{"compound": "W2S3Se", "space_group": "P3m1", "method": "PBE+D3(BJ)", "volume [Å³/atom]": 18.0}
{"compound": "HfMoN2", "space_group": "No. 12", "method": "SevenNet-l3i5 (machine-learned potential)", "volume [Å³/atom]": 11.2}
{"compound": "rhombohedral tetraaluminium tricarbide", "system": "+3% biaxial strain in the (0001) plane", "measured": "unstrained Al4C3 (R-3m): volume 11.42 Å³/atom (diffraction)", "method": "vdW-DF", "volume [Å³/atom]": 12.6}
{"compound": "Al10MoW", "space_group": "No. 149", "system": "-2% biaxial strain in the (0001) plane", "method": "MACE-MPA-0 (machine-learned potential)", "volume [Å³/atom]": 14.7}
{"compound": "InO7ScSi2", "space_group": "No. 5", "system": "-2% biaxial strain in the (001) plane", "method": "SevenNet-l3i5 (machine-learned potential)", "volume [Å³/atom]": 11.9}
{"compound": "As2Ga5NP2", "space_group": "No. 160", "method": "PET-OMAD-S (machine-learned potential)", "volume [Å³/atom]": 19.3}
{"compound": "Co3FeMnNi3", "space_group": "No. 166", "system": "+1.6% biaxial strain in the (0001) plane", "method": "PBEsol", "volume [Å³/atom]": 10.9}
{"compound": "GaInO3 II", "system": "+1.5% uniaxial strain along [0001]", "measured": "unstrained GaInO3 (P63/mmc): volume 11.42 Å³/atom (diffraction)", "method": "PBEsol", "volume [Å³/atom]": 11.6}
{"compound": "AlIn3N4", "space_group": "No. 8", "method": "PET-OMAD-S (machine-learned potential)", "volume [Å³/atom]": 14.1}
{"compound": "brookite titanium(IV) oxide", "measured": "volume 10.72 Å³/atom (diffraction)", "method": "PBE", "volume [Å³/atom]": 11.0}
{"compound": "S2SiTi", "space_group": "No. 25", "system": "+0.5% uniaxial strain along [100]", "method": "LDA", "volume [Å³/atom]": 16.2}
{"compound": "C15 Cr2Nb", "space_group": "No. 227", "system": "-2% biaxial strain in the (111) plane", "measured": "unstrained Cr2Nb (Fd-3m): volume 14.13 Å³/atom (diffraction)", "method": "PBE", "volume [Å³/atom]": 13.7}
{"compound": "SeTe3W2", "space_group": "No. 164", "system": "P-3m1 order with 20% unlike pairs", "method": "PET-OMat-S+D3(BJ) (machine-learned potential)", "volume [Å³/atom]": 23.3}
{"compound": "WP (tungsten monophosphide)", "space_group": "No. 194", "measured": "WP (Pnma): volume 14.39 Å³/atom (diffraction)", "method": "PBE", "volume [Å³/atom]": 14.6}
{"compound": "HSi3", "space_group": "No. 164", "method": "LDA", "volume [Å³/atom]": 17.2}
{"compound": "CoFe2Mn", "space_group": "No. 12", "method": "PET-OMat-S (machine-learned potential)", "volume [Å³/atom]": 11.1}
{"compound": "HgS2Se2Zn3", "space_group": "No. 156", "method": "PBE+D3", "volume [Å³/atom]": 22.5}
{"compound": "Li3Al", "space_group": "I4/mmm", "method": "SevenNet-l3i5 (machine-learned potential)", "volume [Å³/atom]": 16.8}
{"compound": "S5SeSn6", "space_group": "No. 38", "system": "-2% biaxial strain in the (001) plane", "method": "LDA", "volume [Å³/atom]": 22.4}
{"compound": "ClCr2N", "space_group": "No. 156", "method": "PET-OMat-S (machine-learned potential)", "volume [Å³/atom]": 14.1}
{"compound": "RhCo6Ni", "space_group": "Pm", "method": "PBEsol", "volume [Å³/atom]": 10.9}
{"compound": "O5TiW", "space_group": "No. 31", "method": "PET-MAD-S 1.6 (machine-learned potential)", "volume [Å³/atom]": 13.1}
{"compound": "MnP-type vanadium monoarsenide", "method": "PBE", "volume [Å³/atom]": 15.4}
{"compound": "O3-type sodium thiochromite", "measured": "volume 17.77 Å³/atom (300 K, diffraction)", "method": "MACE-MPA-0 (machine-learned potential)", "volume [Å³/atom]": 18.2}